Simulation summary

| formula | symmetry | system | method | remark | result | observed |
|---|---|---|---|---|---|---|
| Ga4P3As | P-43m, no. 215 | lattice fixed to that of Ga4P3Sb | PBEsol+D3(BJ) | - | calculated smallest valence-to-conduction band gap at the same k-point 1.054 eV | - |
| In4N3P | Cm, no. 8 | - | PBEsol+D3 | doubtful: it includes the strain energy of another functional's geometry | ΔEf 0.0 eV per atom | - |
| B2Al2N3As | Cmm2, no. 35 | - | r2SCAN+D4 | - | near-Fermi-level density of states (DOS, window half-width ≈ 0.2 eV) 0.066 states/eV per atom | - |
| ZrSn3O8 | Immm, no. 71 | - | DFT-r2SCAN | - | mass density 6.438 g/cc; nearest-neighbor distance averaged over all atoms 2.069 angstrom; lattice parameter along the a axis 6.448 angstrom; lattice constant b 6.766 angstrom; unit-cell edge length c 6.802 angstrom; average distance from Sn to its 6 nearest neighbors 2.074 angstrom | - |
| Ca2As2O7 | P-1 | - | r2SCAN+rVV10 | - | atomic volume 13 Å3/atom | - |
| high-temperature hexagonal BaAl2O4 | - | - | RPA@r2SCAN | - | ΔEf -3.4 eV per atom | BaAl2O4 (P63): formation enthalpy -2324 kJ/mol (298 K, Kubaschewski's thermochemical tables) |
| La3Cu | P4/mmm, no. 123 | - | PET-OMat-S (machine-learned potential) | - | lowest zone-centre optic mode frequency (negative when imaginary) 56.19 cm-1 | - |
| PtAg3 | Pm-3m, no. 221 | uniaxially strained by +2% along [001] | DFT-r2SCAN | without LO-TO splitting | highest phonon wavenumber at q = 0 (without LO–TO splitting) 176 cm-1 | - |
| VMoF6 | R-3, no. 148 | - | MACE-MPA-0 (machine-learned potential) | - | lowest zone-centre optic mode frequency (negative when imaginary) 112.0 cm-1 | - |
| TaRuN2 | Pmm2, no. 25 | - | optPBE-vdW | - | atomic volume 11 Å3/atom | - |
| MgCdZnSe3 | Imm2 | - | DFT-r2SCAN | - | lowest zone-centre optic mode frequency (negative when imaginary) 47.48 cm-1; average lattice thermal conductivity at 300 K 7.125 W/m-K; mean κ_lat of the monoisotopic crystal at T = 300 K 7.372 W/m-K | - |
| CdPb3SSeTe2 | Cm, no. 8 | - | DFT-r2SCAN | - | me* 0.27 m₀ | - |
| MnCoGa | I4mm, no. 107 | - | rev-vdW-DF2 | - | net spin moment 1.4 μB/atom | - |
| Ba2CuO2F | R-3m, no. 166 | +1% isotropic strain within the (0001) plane | SevenNet-l3i5 (machine-learned potential) | - | strain energy Es 0.810 meV/atom; mean in-plane stress σ∥ (positive = tensile) 0.558 GPa | - |
| BaInAs | P3m1 | - | DFT-HSE06 | - | calculated band-gap energy 0.9 eV | - |
| TaNb6Zn | Pm-3, no. 200 | - | DFT-PBEsol | doubtful | electron-phonon interaction constant lambda 1.302; mean free path of electrons at 300 K 1.370 nm | - |